Computed values

When monoclinic GeSe₆Sn₂ (space group C2/m, monoclinic) is calculated with SevenNet-0+D3(BJ) (machine-learned potential), the cell volume per atom is 24.7 Å3/atom. We ran rev-vdW-DF2 on a monoclinic IrPt(100) slab (space group C2/m, monoclinic) (4.5 Å film) and found that its D(E) averaged from about 0.2 eV below to about 0.2 eV above E_F is 1.676 states/eV per atom. When a neutral vacancy on the molybdenum sublattice (V_{Mo}) (next to 3 S and 3 Se) in orthorhombic ordered MoS₁.₅Se₀.₅ (space group Pmn2₁, orthorhombic) (24-atom cell, from the pure elements) is calculated with rVV10 (remark: doubtful: it includes the strain energy of another functional's geometry), the ΔE_f is 5.02 eV. We ran SevenNet-l3i5 (machine-learned potential) on rhombohedral AgAl₄Co (space group R3̄m, rhombohedral) and found that its G_H is 26.63 GPa, its Hill Young's modulus E_H is 73.51 GPa, its elastic modulus C11 is 142.4 GPa, its elastic modulus C12 is 89.20 GPa, its elastic modulus C13 is 80.04 GPa and its elastic modulus C33 is 138.9 GPa. When a sheet of HfSSe (space group P2/m) (1 layer) is calculated with LDA, the electron effective mass is 0.32 mₑ. When gallium at the cadmium position (Ga_{Cd}) in tetragonal CdSe₂Sn (space group P4/mmm, tetragonal) (1 in 8) is calculated with r2SCAN, the D(E) averaged from about 0.4 eV below to about 0.4 eV above E_F is 0.171 states/eV per atom. When neutral nitrogen on the carbon site (N_{C}) in orthorhombic CHfN₃Zr₃ (space group Pmmm, orthorhombic) (32-atom cell, from the pure elements) is calculated with r²SCAN+SOC (remark: doubtful: it includes the strain energy of another functional's geometry), the ΔE_f is -1.46 eV. When a rhombohedral AsPSiZn(112̄0) slab (space group R3m, rhombohedral) (7.7 Å film) is calculated with WC, the EA is 4.68 eV. We ran LDA on a neutral In-on-Sc antisite in ScInO3 (space group R-3) (40-atom cell) and found that its theoretical largest gap near E_F is 2.861 eV and its theoretical energy of the lowest unoccupied state relative to the highest occupied state is 2.861 eV. When Ti2VMoSi8 (space group C222) is calculated with r2SCAN, the mass per unit volume is 4.814 g/cm3, the average nearest-neighbour interatomic distance is 2.492 Å, the cell length a is 8.158 Å, the lattice constant b is 8.478 Å, the c lattice constant is 4.661 Å and the average distance between Mo and its 10 nearest neighbours is 2.660 Å. We ran PBEsol on the (010) surface of Ga4AlAs4Sb (space group Cm) (6.1 Å film) and found that its E_vac − E_VBM is 4.99 eV. When a neutral vacancy on the copper sublattice (V_{Cu}) (12-fold site) in cuprostibite (dicopper antimonide) (24-atom cell, Sb-rich) is calculated with AM05 (remark: doubtful: it includes the strain energy of another functional's geometry), the ΔE_f is 0.58 eV. When a free-standing 2D crystal of monoclinic Bi₃Sb₃Se₄Te₅ (space group Cm, monoclinic) (1 layer) is calculated with HSE06@PBE, the theoretical min. direct gap is 1.424 eV. When a free-standing 2D crystal of hexagonal hafnium disulphide (space group P6₃/mmc, hexagonal) (4 layers) is calculated with MS2, the E_vac − E_VBM is 6.51 eV. We ran LDA on a free-standing 2D crystal of tetragonal CO₂Si₂ (space group I4̄m2, tetragonal) (1 layer) and found that its E_vac − E_VBM is 7.62 eV. We ran vdW-DF-C09 on a zinc-blende gallium(III) phosphide(110) slab (9.6 Å film) and found that its E_vac − E_VBM is 5.21 eV. Experiment gives it an ionisation energy of 5.95 eV ((110) face).